Calculated properties

Within DFT (LDA), MgPb (space group P4/mmm) (+3.6% biaxial strain in the (001) plane) (remark: doubtful; without LO-TO splitting) is found to have a highest optical phonon frequency at Γ of 168 1/cm.
Within optB88-vdW, 2H-WSe₂ (uniaxial [0001] strain of -1.2%) (remark: without LO-TO splitting) is found to have a highest optical phonon frequency at Γ of 296 1/cm. When unstrained WSe2 (P63/mmc) is measured, the highest zone-centre phonon is 310 cm⁻¹ (resonant Raman scattering).
Within SevenNet-l3i5+D3(BJ) (machine-learned potential), trigonal ordered SrBr₀.₅I₁.₅ (space group P3m1, no. 156) (remark: without LO-TO splitting) is found to have a highest optical phonon frequency at Γ of 135 1/cm.
Within PET-OMat-S (machine-learned potential), rhombohedral NbSi₃CGe₃ (space group R3m, no. 160) (remark: without LO-TO splitting) is found to have a highest optical phonon frequency at Γ of 734 1/cm.
cubic InN (space group Pa3̄, no. 205) was studied in DFT-r2SCAN (remark: without LO-TO splitting), where its highest optical phonon frequency at Γ equals 567 1/cm. When InN (F-43m) is measured, the highest zone-centre phonon is 457 cm⁻¹ (film, Raman scattering).
trigonal BaNa₂S₂ (space group P3̄m1, no. 164) was studied in DFT (LDA) (remark: without LO-TO splitting), where its highest optical phonon frequency at Γ equals 229 1/cm.
CdHgZn2S4 (space group P3m1) (-3% biaxial strain in the (0001) plane, other dimensions held) was studied in DFT-PBE (remark: without LO-TO splitting), where its highest optical phonon frequency at Γ equals 345 1/cm.
Within DFT-PBEsol, SiO2 (space group P42/mnm) (on the lattice of GeO2) (remark: without LO-TO splitting) is found to have a highest optical phonon frequency at Γ of 732 1/cm. As measured, unstrained SiO2 (P3221) has a highest zone-centre phonon of 1157 cm⁻¹ (1.5 K, infrared reflectivity fit).
Within GFN1-xTB (tight binding), SnGe (space group F-43m) (remark: without LO-TO splitting) is found to have a highest optical phonon frequency at Γ of 228 1/cm.
Within PET-MAD-S 1.6 (machine-learned potential), tetragonal Sc₂PBr (space group P4/mmm, no. 123) (under 4 GPa) (remark: without LO-TO splitting) is found to have a highest optical phonon frequency at Γ of 223 1/cm.
Within MACE-MPA-0 (machine-learned potential), trigonal ordered Mg₀.₅Zn₀.₅Se (space group P3m1, no. 156) (uniaxial [11̄00] strain of +1%) (remark: without LO-TO splitting) is found to have a highest optical phonon frequency at Γ of 271 1/cm.
half-Heusler MgCuBi ((110)-plane biaxial strain: +2.25%, cell clamped out of plane) was studied in PET-OMAD-S (machine-learned potential) (remark: without LO-TO splitting), where its highest optical phonon frequency at Γ equals 179 1/cm.
monoclinic HfGeSiO₆ (space group P2, no. 3) was studied in SevenNet-l3i5 (machine-learned potential) (remark: without LO-TO splitting), where its highest optical phonon frequency at Γ equals 1055 1/cm.
Within SevenNet-0 (machine-learned potential), orthorhombic SnSrRu₂O₆ (space group Imm2, no. 44) (remark: without LO-TO splitting) is found to have a highest optical phonon frequency at Γ of 565 1/cm.
In2NAs (space group Pmn21) (+3.6% biaxial strain in the (001) plane) was studied in PBE+D3(BJ) (remark: without LO-TO splitting), where its highest optical phonon frequency at Γ equals 459 1/cm.
rhombohedral RbSbF₆ (space group R3̄, no. 148) (lattice fixed to that of CsSbF₆) was studied in DFT-PBEsol (remark: without LO-TO splitting), where its highest optical phonon frequency at Γ equals 628 1/cm.
cubic perovskite KSnI3 (space group Pm-3m) (at 2 GPa) was studied in DFT-PBEsol (remark: doubtful: the k-mesh, or the interpolation on it, may be too coarse; without LO-TO splitting), where its highest optical phonon frequency at Γ equals 106 1/cm.
Within MACE-MPA-0 (machine-learned potential), rhombohedral Zr₄NbN₅ (space group R3̄m, no. 166) (remark: without LO-TO splitting) is found to have a highest optical phonon frequency at Γ of 473 1/cm.
monoclinic Pt₃Cu₅ (space group P2/m, no. 10) was studied in EAM (force field) (remark: without LO-TO splitting), where its highest optical phonon frequency at Γ equals 259 1/cm.
Within MACE-MPA-0 (machine-learned potential), LiMgPdSn-type MnFeCoSi (remark: without LO-TO splitting) is found to have a highest optical phonon frequency at Γ of 320 1/cm.
tetragonal In₂AlP₂Sb (space group I4̄m2, no. 119) was studied in DFT-PBE (remark: without LO-TO splitting), where its highest optical phonon frequency at Γ equals 363 1/cm.
Within DFT-r2SCAN, cubic In₂O (space group Pn3̄m, no. 224) (remark: without LO-TO splitting) is found to have a highest optical phonon frequency at Γ of 326 1/cm.
Within DFT-r2SCAN, zeta-Fe2N-type W₂C (uniaxial [001] strain of +1.6%) (remark: without LO-TO splitting) is found to have a highest optical phonon frequency at Γ of 723 1/cm.
CPb2O6 (space group C2) was studied in MACE-MPA-0+D3(BJ) (machine-learned potential) (remark: without LO-TO splitting), where its highest optical phonon frequency at Γ equals 973 1/cm.
tetragonal HgLu₂O₄ (space group I4/mmm, no. 139) was studied in MACE-MPA-0 (machine-learned potential) (remark: without LO-TO splitting), where its highest optical phonon frequency at Γ equals 698 1/cm.
Within DFT-PBEsol, triclinic TeSe₅ (space group P1, no. 1) (ε = -3% along [001], all other strain components zero) (remark: without LO-TO splitting) is found to have a highest optical phonon frequency at Γ of 207 1/cm.
cubic ZnS (under 1.5 GPa) was studied in DFT-PBE (remark: without LO-TO splitting), where its highest optical phonon frequency at Γ equals 271 1/cm. In experiments on ZnS (F-43m) at ambient pressure, the highest zone-centre phonon is 277 cm⁻¹ (Raman scattering at room temperature).
Within PET-OMAD-S (machine-learned potential), SnSi5C2Ge4 (space group Pm) (remark: without LO-TO splitting) is found to have a highest optical phonon frequency at Γ of 829 1/cm.
Within PET-OMAD-S (machine-learned potential), tetragonal PtH₄ (space group I4₁md, no. 109) (remark: without LO-TO splitting) is found to have a highest optical phonon frequency at Γ of 2254 1/cm.
Within SevenNet-0 (machine-learned potential), NbSiC2 (space group P63mc) (remark: doubtful: it relaxed to a cell whose proportions differ from the given one's by over 8%; without LO-TO splitting) is found to have a highest optical phonon frequency at Γ of 782 1/cm.
YHfZr2 (space group P3m1) was studied in MACE-MPA-0 (machine-learned potential) (remark: without LO-TO splitting), where its highest optical phonon frequency at Γ equals 123 1/cm.
antifluorite Mg₂Pb was studied in DFT-PBE (remark: without LO-TO splitting), where its highest optical phonon frequency at Γ equals 194 1/cm.